{"formula": "MoW2S5Se", "sg": "Cm, #8", "xc": "LDA", "remark": "doubtful", "mean electron mass [electron masses]": 0.56}
{"formula": "ordered Sn0.5Ge0.5", "sg": "P3m1, #156", "case": "neutral Sn monovacancy (site 2 of 4), 32-atom simulation cell, Sn-rich chemical potentials", "xc": "PBE", "defect formation energy [eV]": 2.0}
{"formula": "rock-salt NaBr", "sg": "Fm-3m", "case": "(110) surface, 6.3 Å film", "xc": "LDA", "ionization potential [eV]": 5.9}
{"formula": "CuAuHf4", "sg": "C2/m, #12", "case": "(100) surface plane, 22.9 Å thick film", "xc": "revPBE", "density of states within about 0.2 eV of the Fermi level [states/eV per atom]": 0.993}
{"formula": "HfZrC2", "sg": "Pmmn", "case": "(010) surface, 9.3 Å film", "xc": "PBEsol", "work function [eV]": 4.0}
{"formula": "magnesium tin nitride", "sg": "R3m, #160", "case": "neutral Mg-on-Sn antisite defect, supercell size: 64 atoms", "xc": "PBE+D3(BJ)", "net spin moment of the cell [μB]": 1.998, "largest spin moment on one atom [μB]": 0.454}
{"formula": "Ag3AsS3", "sg": "R3c", "case": "Si substituting for As, 1 in 4", "observed": "undoped Ag3AsS3 (proustite, R3c): band gap 1.85 eV (powder, diffuse reflectance spectroscopy)", "xc": "PBE", "calculated widest gap near the Fermi level [eV]": 0.676, "calculated gap between filled and empty levels [eV]": 0.000}
{"formula": "ordered Sb2TeSe0.25S1.75", "sg": "Pm, #6", "xc": "HSE06@PBE", "calculated band gap [eV]": 0.8}
{"formula": "zirconium nitride", "sg": "P6_3/mmc, #194", "case": "(10-10) surface plane, 5.5 Å thick film", "xc": "r2SCAN", "remark": "doubtful", "density of states within about 0.2 eV of the Fermi level [states/eV per atom]": 0.345}
{"formula": "ordered CuIn0.5Al0.5O2", "sg": "P-3m1, #164", "xc": "PBE+D3", "remark": "doubtful: it includes the strain energy of another functional's geometry", "energy of formation [eV per atom]": -1.5}
{"formula": "zirconium carbide", "sg": "R3m, #160", "case": "(11-20) surface plane, 6.6 Å thick film", "observed": "ZrC (Fm-3m): mean surface energy 0.9 J/m²", "xc": "PBE", "surface energy [J/m²]": 2.1}
{"formula": "yttrium orthoaluminate", "sg": "Imma, #74", "case": "Cd atom occupying an Y lattice site, sublattice concentration 1/8", "xc": "PBE", "remark": "doubtful: it includes the strain energy of another functional's geometry", "substitution energy [eV]": 8.1}
{"formula": "lithium aluminide", "sg": "R-3m, #166", "case": "+2% biaxial strain in the (111) plane", "xc": "PBE", "density of states within about 0.4 eV of the Fermi level [states/eV per atom]": 0.187}
{"formula": "lithium iron(III) oxide", "sg": "I4_1/amd, #141", "xc": "MACE-MPA-0 (machine-learned potential)", "volume [Å³ per atom]": 10}
{"formula": "Ni2HfSi2", "sg": "I4/mmm, #139", "case": "Bi atom occupying a Si lattice site, sublattice concentration 1/10", "xc": "r²SCAN+rVV10", "density of states within about 0.4 eV of the Fermi level [states/eV per atom]": 0.461}
{"formula": "CdMgCaS3", "sg": "P-62m, #189", "xc": "PBE", "density [g/cm³]": 3.273, "mean distance to the nearest neighbour [Å]": 2.581, "lattice constant a [Å]": 6.651, "lattice constant c [Å]": 7.230, "mean distance from Cd to its 3 nearest neighbours [Å]": 2.487}
{"formula": "Au3Y3Se4S2", "sg": "R3", "xc": "r2SCAN", "shear modulus (Hill average) [GPa]": 14.29, "Young's modulus (Hill average) [GPa]": 39.10, "highest zone-centre vibration of the computed cell [cm⁻¹]": 291.3, "energy of mixing from AuYS2 and AuYSe2 in the P3m1 structure [meV/atom]": -34.82, "Poisson's ratio (Hill average)": 0.368, "longitudinal speed of sound in a polycrystal [km/s]": 3.239}
{"formula": "Ti3CN2", "sg": "P-3m1, #164", "xc": "PBEsol", "density of states within about 0.2 eV of the Fermi level [states/eV per atom]": 0.379}
{"formula": "wurtzite boron phosphide", "case": "Fe atom occupying a B lattice site, sublattice concentration 1/18", "xc": "PBE", "calculated gap between filled and empty levels [eV]": 0.000}
{"formula": "NaPSe2", "sg": "C2/m", "case": "neutral P-on-Se antisite (4-fold site), 32-atom cell", "xc": "HSE06@PBE", "calculated widest gap near the Fermi level [eV]": 0.759, "calculated gap between filled and empty levels [eV]": 0.759, "net spin moment of the cell [μB]": 1, "largest spin moment on one atom [μB]": 0.123}
{"formula": "niobium phosphide", "sg": "I4_1md, #109", "case": "(110) surface plane, 14.2 Å thick film", "xc": "PBE", "mean distance to the nearest neighbour [Å]": 2.500, "distance between the film's outermost nuclei [Å]": 13.12, "shortest distance between two atoms [Å]": 2.389}
{"formula": "ordered Sn0.5Si0.5O2", "sg": "Cmmm, #65", "case": "(010) surface plane, 6.4 Å thick film", "xc": "PBEsol", "surface energy [J/m²]": 1.1}
{"formula": "CuInS2", "sg": "P3m1", "case": "(11-20) surface, 5.9 Å film", "xc": "PBE+D3(BJ)", "remark": "doubtful: it includes the strain energy of another functional's geometry", "surface energy [J/m²]": 0.6}
{"formula": "ordered Ga0.5Al0.5P0.25Sb0.75", "sg": "R3m, #160", "case": "neutral P monovacancy, supercell size: 32 atoms", "xc": "PBEsol", "mean outward shift of the defect site's first shell of neighbours [Å]": -0.218, "largest shift of a host atom [Å]": 0.886}
{"formula": "SnSi2Ge3", "sg": "P3m1, #156", "case": "(11-20) surface plane, 8.0 Å thick hydrogen-passivated film", "xc": "LDA", "distance between the film's outermost nuclei other than H [Å]": 6.395, "shortest distance between two atoms other than H [Å]": 2.366}
{"formula": "ordered Hf0.5Zr0.5O2", "sg": "Pmmn, #59", "case": "(010) surface plane, 3.6 Å thick film", "xc": "SevenNet-0 (machine-learned potential)", "surface energy [J/m²]": 0.8}
{"formula": "indium(I) iodide", "sg": "Cmcm, #63", "case": "(010) surface plane, 18.6 Å thick film", "xc": "SCAN", "calculated smallest direct gap [eV]": 1.939}
{"formula": "GeSi2O6", "sg": "C2, #5", "case": "Al atom occupying a Si lattice site, sublattice concentration 1/8", "xc": "r2SCAN", "net spin moment of the cell [μB]": 1, "largest spin moment on one atom [μB]": 0.192}
{"formula": "Sb2Te3", "case": "sheet", "xc": "HSE06", "ionization potential [eV]": 5.3}
{"formula": "Si4C3Ge", "sg": "P-4m2, #115", "xc": "PBEsol", "lattice constant a [Å]": 3.207, "lattice constant c [Å]": 9.607}
{"formula": "FeB-type hafnium monosilicide", "case": "(100) surface plane, 10.2 Å thick film", "xc": "PET-OMat-S (machine-learned potential)", "surface energy [J/m²]": 2.3}
{"formula": "ordered W0.5Mo0.5Se0.5S0.5Te", "case": "2D form", "xc": "revPBE", "remark": "doubtful: it includes the strain energy of another functional's geometry", "energy of mixing from WMoS2Te2 and WMoSe2Te2 as such sheets [meV/atom]": -3.162}